Simulation summary

Within DFT (PBE), a 2D sheet of BiSbTe3 (at an in-plane biaxial strain of +0.8%) is found to have an electron affinity of 4.37 eV.
a (110)-oriented thortveitite-type In2Si2O7 surface (15.4 Å thick layer) was studied in DFT-LDA, where its electron affinity equals 5.17 eV.
Within DFT (PBE), a (11-20)-oriented rhombohedral ScCdInO4 surface in R3m, #160 (8.5 Å thick layer) is found to have an electron affinity of 3.48 eV.
Within RPBE, a (111)-oriented diamond cubic Si surface in Fd-3m, #227 (H-capped slab of thickness 12.6 Å) is found to have an electron affinity of 3.66 eV.
Within rVV10, a (10-10)-oriented wurtzite CdSe surface (11.1 Å thick layer) is found to have an electron affinity of 4.60 eV. In the lab, CdSe (wurtzite, P63mc) shows an electron affinity of 4.95 eV (300 K).
Within r²SCAN+D3(BJ), a sheet of rhombohedral Bi2Te3 in R-3m (2 layers) is found to have an electron affinity of 4.38 eV. Experimentally, Bi2Te3 (R-3m) has an electron affinity of 5.2 eV.
a (10-10)-oriented trigonal NaLi2H3 surface in P-3m1, #164 (7.9 Å thick layer) was studied in DFT (PBEsol), where its electron affinity equals 1.39 eV.
Within DFT (PBEsol), a (11-20)-oriented rhombohedral AgHF2 surface in R-3m, #166 (3.7 Å thick layer) is found to have an electron affinity of 3.95 eV.
Within DFT (PBEsol), the (001) surface of HfGeO4 in I41/a (5.3 Å film) is found to have an electron affinity of 4.08 eV.
The (010) surface of Ta2O5 in Cmmm (13.1 Å film) was studied in SCAN, where its electron affinity equals 4.59 eV. As measured, Ta2O5 (phase not stated) has an electron affinity of 3.2 eV.
Within rev-vdW-DF2, a 2D sheet of orthorhombic GeSe (2-layer stack) is found to have an electron affinity of 3.70 eV. Experiment gives GeSe (Pnma) an electron affinity of 4.27 eV (ionisation energy less the band gap).
a (11-20)-oriented rhombohedral KO3Br surface in R3m, #160 (17.8 Å thick layer) was studied in r²SCAN+D3(BJ)-ATM, where its electron affinity equals 2.35 eV.
a (110)-oriented orthorhombic Na2Mg2SbAs surface in Pmma, #51 (6.7 Å thick layer) was studied in DFT-LDA, where its electron affinity equals 3.91 eV.
The (001) facet of stishovite (SiO2) in P42/mnm, #136 (9.4 Å thick layer) was studied in DFT (PBEsol), where its electron affinity equals 4.24 eV. When SiO2 (amorphous) is measured, the electron affinity is 0.9 eV (298 K).
Within DFT (PBEsol), a sheet of PVC2 is found to have an electron affinity of 5.99 eV.
Within r2SCAN meta-GGA, a (100)-oriented tetragonal WRuO4 surface in P-421m, #113 (4.8 Å thick layer) is found to have an electron affinity of 4.85 eV.
Within HSE06 hybrid DFT, a (110) film of SrTe (about 9 Å thick) is found to have an electron affinity of 2.25 eV.
A (10-10)-oriented film of InN (ca. 12 Å thick) was studied in DFT (PBE), where its electron affinity equals 4.87 eV.
a (11-20)-oriented trigonal Cd2ZnSeTe2 surface in P3m1, #156 (4.4 Å thick layer) was studied in HSE06@PBE, where its electron affinity equals 3.19 eV.
Within DFT (PBE), a (11-20)-oriented hexagonal InScSe3 surface in P63/mmc, #194 (4.3 Å thick layer) is found to have an electron affinity of 4.20 eV.
A sheet of PbBr2 was studied in DFT (PBE), where its electron affinity equals 4.29 eV.
a (100)-oriented tetragonal Cd2ZnSSe2 surface in I-4m2, #119 (8.4 Å thick layer) was studied in HSE06@PBE, where its electron affinity equals 3.97 eV.
Within PW91, a (100)-oriented film of TiO2 (ca. 12 Å thick) is found to have an electron affinity of 4.47 eV.
The (11-20) surface of Ge3SSeTe in P3m1 (7.9 Å film) was studied in HSE06 hybrid DFT, where its electron affinity equals 3.86 eV.